DFT results

Within WC, YPt7 (space group #225) (at the lattice parameters of ScPt7) (remark: doubtful) is found to have a DOS within ~0.2 eV of EF of 0.969 states/eV per atom.
Measurements on unstrained NiTiO3 (R-3) find a volume of 10.11 Å³/atom (diffraction). Within MACE-MPA-0 (machine-learned potential), ilmenite NiTiO3 (space group R-3) (+1% uniaxial strain along [0001]) is found to have an atomic volume of 10.5 A^3/atom.
Within r2SCAN, HfNbCrN3 (space group #12) (remark: not the ground state) is found to have a net magnetic moment μ of 0.40 Bohr magnetons per atom.
Within r2SCAN, Pb4SnSe2Te3 (space group Imm2) (+4.5% biaxial strain in the (010) plane, other dimensions held) is found to have a hole effective mass (harmonic mean over directions) of 0.212 m_e, a strain energy of 27.15 meV atom⁻¹ and an average of the two in-plane principal stresses (tension taken as positive) of 2.660 GPa.